DFT results

crystal, space group, system, method, remark, result, measured
CGe3Nb5, "P6_3/mcm, hexagonal", (11-20) slab, r2SCAN+rVV10, -, surface formation energy 2.39 J/m2, -
LaN3W, "C2/c, monoclinic", (110) slab, r2SCAN, -, surface formation energy 0.88 J/m2, -
BeCO3, "I4_1/acd, tetragonal", -, r2SCAN+rVV10, -, calculated density 2.25 g/cm3; decomposition energy ΔEd (compound minus competing phases) 11 meV per atom; atomization energy per atom 6.08 eV per atom, -
Ba2O7SrTi2, "I4/mmm, tetragonal", -, r2SCAN, -, energy to create one oxygen vacancy on a crystal facet 5.25 eV, -
Si2H2S3, Pnma, -, HSE06+D3, -, E_form -0.45 eV per atom, -
BS4W, "P1, triclinic", (001) slab, "band alignment (HSE06, as a correction to r2SCAN+rVV10)", -, height of the HSE06 conduction band edge above the water reduction level at pH 7 0.60 eV; OER driving force of photogenerated holes at pH 7 from HSE06 0.67 eV; lower of the HER and OER driving forces at pH 7 for the most stable facet (HSE06) 0.60 eV, -
Li2Ag4Ca3Mg3F18, P4/mbm, -, r2SCAN+rVV10, -, average volume per atom 11.9 Å³ per atom, -
CsNb4O10, "Cm, monoclinic", -, r2SCAN, -, shear modulus μ 17 GPa; elastic modulus (E) 44 GPa, -
Br32Ca16Cs15I16Rh, "Cm, monoclinic", -, r2SCAN0, the magnetic order is undecided, magnetic moment per atom 0.03 μB/atom, -
B2CaO4, "I422, tetragonal", -, r2SCAN, -, magnetic moment per atom 0.00 μB/atom, -
CsCuAl2Hf4N8, P-3m1, -, r2SCAN, -, magnetic moment per atom 0.00 μB/atom, -
O2Ti, "Cmcm, orthorhombic", (001) slab, r2SCAN, -, ionization potential (IP) 7.22 eV, "O2Ti (P42/mnm): ionisation energy 7.36 eV (single crystal, (001) face, photoelectron spectroscopy)"
Au2In3Sn, "Pn-3m, cubic", -, r2SCAN, -, calculated density 9.87 g/cm3; decomposition energy ΔEd (compound minus competing phases) 5 meV per atom; atomization energy per atom 3.14 eV per atom; electronic density of states at the Fermi level N(EF) 0.29 per eV per atom, -
GdO4Rb2Sc, "P2/m, monoclinic", -, "PBEsol ΔSCF, scaled to measurement", -, estimated lowest 4f→5d absorption energy of Ce³⁺ 2.11 eV, -
LuWO4Cl, P4/nmm, -, r2SCAN, -, shear modulus μ 17 GPa; elastic modulus (E) 46 GPa, -
PbBe3O4, P-62c, -, r2SCAN, -, magnetic moment per atom 0.00 μB/atom, -
SnSbTeSeI, P321, -, r2SCAN+rVV10, -, calculated density 5.64 g/cm3; decomposition energy ΔEd (compound minus competing phases) 24 meV per atom; atomization energy per atom 2.91 eV per atom, -
Al8CN4O4, "P6_3mc, hexagonal", He interstitial, r2SCAN, -, interstitial helium binding energy -1.93 eV; relaxation volume of one He interstitial 3.9 Å³; change in total cell magnetisation on addition of one helium atom 0.00 Bohr magnetons, -
Zn2As2O7, C2/c, -, "derived from the study of a defect (r2SCAN, against HSE06's band edges), and from the study of self-trapping (r2SCAN, with the carrier's self-interaction removed)", -, energy to replace an electron hole with H⁺ -1.61 eV, -
A15 IrMo3, -, (111) slab, PBEsol, -, vacuum work function 4.37 eV, -
Al2BCuN8Si3Zn, "Pc, monoclinic", -, HSE06, -, average volume per atom 9.4 Å³ per atom, -
KCuHfSe3, P21/m, (100) surface, r2SCAN, -, surface formation energy 0.32 J/m2, -
B5MgNaTbZr2, "R-3m, rhombohedral", -, r2SCAN+rVV10, -, E_form -0.73 eV per atom, -
Be8Se9, "C2, monoclinic", -, r2SCAN+rVV10, -, E_form -0.83 eV per atom, -